formula & space group & system & theory & remark & result & measured \\
\hline
NaBC & P63/mmc & (11-20) surface, 7.0 Å film & HISS & - & electron affinity 1.3 eV & - \\
Sc6Pd5In & C2/m & neutral Sc vacancy defect (VSc) (next to 1 In, 7 Pd and 6 Sc), supercell size: 24 atoms, reference: pure elements & HSE06 hybrid DFT & doubtful: it includes the strain energy of another functional's geometry & formation energy 1.7 eV & - \\
cesium fluoroborate & Pnma & - & DFT-LDA & doubtful: it includes the strain energy of another functional's geometry & formation energy -3.2 eV/atom & formation enthalpy -1888 kJ/mol (298.15 K, National Bureau of Standards critical evaluation of thermochemical measurements) \\
Y5Si3 & P63/mcm & W substituting for Si, 1 in 12 & r2SCAN meta-GGA & - & density of states within about 0.4 eV of the Fermi level 0.605 states/eV per atom & - \\
Zr2Ti3N5 & Immm & - & HISS & - & density of states within about 0.2 eV of the Fermi level 0.324 states/eV per atom & - \\
NbW2MoS8 & P1 & - & GFN1-xTB (tight binding) & - & density of states within about 0.4 eV of the Fermi level 0.444 states/eV per atom & - \\
IrPdGe2 & Pmn2_1 & neutral B at an interstitial site (B_i), 32-atom host supercell & r2SCAN meta-GGA & - & largest shift of a host atom 0.344 Å & - \\
Ag2CuSiS4 & I-4 & Co replacing Cu (CoCu), site fraction 1/4 & DFT (PBEsol) & - & substitution energy 0.0 eV & - \\
KNa2SbCl6 & R3 & neutral K interstitial, 30-atom cell & r2SCAN meta-GGA & - & theoretical widest gap near the Fermi level 2.401 eV; theoretical gap between filled and empty levels 1.164 eV & - \\
YCu4Al2 & I4/mmm & - & PET-OMat-S (machine-learned potential) & - & lowest optical phonon at the zone centre (negative if imaginary) 109.5 cm⁻¹ & - \\
KAuCdSe2 & P-1 & neutral Au interstitial (Au_i), supercell size: 30 atoms, reference: pure elements & DFT-LDA & doubtful: it includes the strain energy of another functional's geometry & formation energy 1.7 eV & - \\
Hf4AlGaS & P-1 & - & PET-OMAD-S (machine-learned potential) & - & formation energy -0.7 eV/atom & - \\
TaW2Mo & P4mm & - & EAM (force field) & - & shear modulus (Hill average) 120.5 GPa; Young's modulus (Hill average) 313.2 GPa; elastic constant C11 407.6 GPa; elastic constant C12 184.8 GPa; elastic constant C13 187.2 GPa; elastic constant C33 411.9 GPa & - \\
Hf4TiVN4 & Cm & - & DFT (PBEsol) & - & bulk modulus 223 GPa & - \\
Ca3CuIn3Si2 & P-62m & - & HSE06 hybrid DFT & - & density of states within about 0.2 eV of the Fermi level 0.198 states/eV per atom & - \\
Mg2HgS3 & Fdd2 & Sb replacing Hg (SbHg), site fraction 1/4 & r2SCAN meta-GGA & - & lattice constant a 8.128 Å; lattice constant b 24.64 Å; lattice constant c 11.57 Å; mean distance from the doped site to its 4 nearest neighbours 2.800 Å; change in volume per atom 1.902 % & - \\
β-selenium(IV) oxide & - & Fe replacing Se (FeSe) (site 2 of 2), site fraction 1/8 & r2SCAN+rVV10 & - & net spin moment of the cell 4 μB; largest spin moment on one atom 2.935 μB & - \\
Ca2ZnSn & P4/mmm & neutral Ca interstitial (Ca_i), supercell size: 32 atoms, reference: pure elements & MACE-MPA-0 (machine-learned potential) & doubtful & formation energy 1.1 eV & - \\
TlHgInCl6 & P312 & neutral Cl vacancy defect (VCl), 27-atom host supercell & AM05 & - & net spin moment of the cell 1 μB; largest spin moment on one atom 0.513 μB & - \\
Cs2GeF2Cl4 & I4/mmm & (100) surface, 7.0 Å film & r2SCAN meta-GGA & - & theoretical band gap 3.9 eV & - \\
Al3NP2 & P3m1 & neutral P vacancy defect (VP) (site 1 of 4), supercell size: 48 atoms, reference: pure elements & DFT (PBEsol) & - & formation energy 2.5 eV & - \\
Al2Se2S3 & C2/m & - & r2SCAN+D3(BJ) & - & mean distance from Se to its 3 nearest neighbours 2.484 Å & - \\
TiV2 & - & thin film exposing the (10-10) face, slab thickness of about 13 Å & HSEsol & - & theoretical band gap 0.0 eV & - \\
TiPdNiAu & - & thin film exposing the (100) face, ~8 Å thick, outermost Au replaced by Ag & r2SCAN meta-GGA & doubtful: the cells may be in different spin or electronic states, so their differences needn't come from the stated change & density of states within about 0.2 eV of the Fermi level 0.577 states/eV per atom & - \\
Li6Be3SiGe2 & Imm2 & - & DFT (PBEsol) & - & density 2.767 g/cm³; mean distance to the nearest neighbour 2.489 Å; lattice constant a 4.091 Å; lattice constant b 12.27 Å; lattice constant c 5.784 Å; mean distance from Si to its 8 nearest neighbours 2.489 Å & - \\
Pd8Si2S & C2/m & (110) surface, 7.6 Å film & r2SCAN meta-GGA & doubtful: the cells may differ in a second way, such as a distortion that only some of them made, so their differences needn't come from the stated change & work function 4.9 eV & - \\
(100) CrB-type ScGa surface & - & 11.9 Å thick layer & HSE06 hybrid DFT & - & work function 3.8 eV & - \\
BiSbSeTe2 & - & nanosheet & PET-MAD-S 1.6+D3(BJ) (machine-learned potential) & - & formation energy -0.2 eV/atom & - \\
Ta4Mo3 & R-3m & - & EAM (force field) & - & bulk modulus 214 GPa & - \\
M-fergusonite lutetium niobate & - & Pd replacing Lu (PdLu), site fraction 1/4 & r2SCAN+D3(BJ)-ATM & - & net spin moment of the cell 1 μB; largest spin moment on one atom 0.607 μB & - \\
CsCdVCl6 & P312 & - & WC & - & largest spin moment on one atom 1.809 μB & - \\
TiPd2Sn & I4/mmm & - & DFT (PBEsol) & without LO-TO splitting & highest zone-center phonon frequency 203 cm-1 & - \\